- ThIrGe2Si (space group Imm2, No. 44): r2SCAN volume per atom 19.0 Å³ per atom
- Mn11Fe2Al2Si3 (space group I-4m2): r2SCAN formation energy per atom -0.22 eV per atom
- TiTeSe (space group P3m1, No. 156): r²SCAN+D4 formation energy per atom -1.08 eV per atom
- TlLaP2Se6 (space group P2_1, No. 4): r²SCAN+rVV10 density 5.42 g/cc, E_coh 3.81 eV per atom
- Tl4Pb3Te2Se3 (space group R-3m, No. 166): HSE06 calculated band gap 0.30 eV
- Li2ZnSiSe4 (space group Pna21): HSEsol calculated band gap 3.62 eV
- VB3O6 (space group P-1, No. 2): r²SCAN+U formation energy per atom -2.58 eV per atom
- Cs4P2O7 (space group C2, No. 5): r2SCAN volume per atom 20.3 Å³ per atom
- Cs2KCl (space group I-42d, No. 122): PBE formation energy per atom -0.90 eV per atom
- RbOH·4H2O (space group Amm2, No. 38): r²SCAN+rVV10 volume per atom 8.3 Å³ per atom
- BaGa2SiTe6 (space group P1): HSEsol calculated band gap 1.84 eV
- Hg2B2O5 (space group C2/c, No. 15): r²SCAN+rVV10 calculated band gap 2.43 eV
- PdAuSn3Bi3 (space group R3m, No. 160): r2SCAN volume per atom 27.7 Å³ per atom
- Cd2TeSe (space group R3m, No. 160): HSE06 calculated band gap 1.06 eV
- CeCdF6 (space group P4_2/m, No. 84): r²SCAN+rVV10 density 5.64 g/cc, E_hull (compound itself excluded from the hull) 5 meV per atom, E_coh 4.82 eV per atom
- LaAs (space group Cmcm, No. 63): PBE formation energy per atom -1.39 eV per atom; vs lab value: LaAs (NaCl structure, Fm-3m): formation enthalpy -73 kcal/mol
- BaIn2As2 (space group R-3m, No. 166): PBE density 5.51 g/cc, E_hull (compound itself excluded from the hull) -20 meV per atom, E_coh 3.12 eV per atom, density of states at the Fermi level 0.005 per eV per atom
- Ti2Cl (space group P-3m1): rev-vdW-DF2 density 4.03 g/cc, density of states at the Fermi level 1.083 per eV per atom
- Cs2Sn5Br12 (space group Cmmm, No. 65): r²SCAN+rVV10 volume per atom 36.6 Å³ per atom
- KWF7 (space group R3, No. 146): r²SCAN+U density 3.96 g/cc, E_hull (compound itself excluded from the hull) -76 meV per atom
- LiGaS2 (space group Pna2_1, No. 33): r²SCANh volume per atom 20.0 Å³ per atom; vs lab value: volume 20.01 Å³/atom (diffraction)
- alpha-ZrI2: HSE06 calculated band gap 0.65 eV; vs lab value: band gap 0.1 eV (α (β-MoTe2 type), approximate, electrical)
- YCuOSe (space group R-3m, No. 166): an optimally tuned hybrid with spin-orbit coupling calculated band gap 2.47 eV; vs lab value: YCuOSe (P4/nmm): optical gap 2.58 eV (polycrystal, bulk sample)
- Mg3SeBr4 (space group I2_12_12_1, No. 24): PBE magnetic moment per atom 0.00 μB per atom